Simulation summary

Task: estimate the GGA-PBEsol result for cubic Fe3Ge in Fm-3m.
Answer: mean atomic volume 11.2 Å³/atom
Experimentally, Fe3Ge (P63/mmc) has a volume of 12.21 Å³/atom (diffraction).